Measurements on unstrained MnSe (P63mc) find a volume of 24.70 Å³/atom (diffraction). r2SCAN+rVV10 predicts that manganese(II) selenide (MnSe) (No. 164) (biaxially strained by +1% in the (0001) plane) has a volume per atom of 24.6 A^3/atom.
DFT (r2SCAN) gives SrAg₂GeS₂Se₂ (No. 1) (biaxially strained by -2% in the (010) plane) a volume per atom of 24.0 A^3/atom.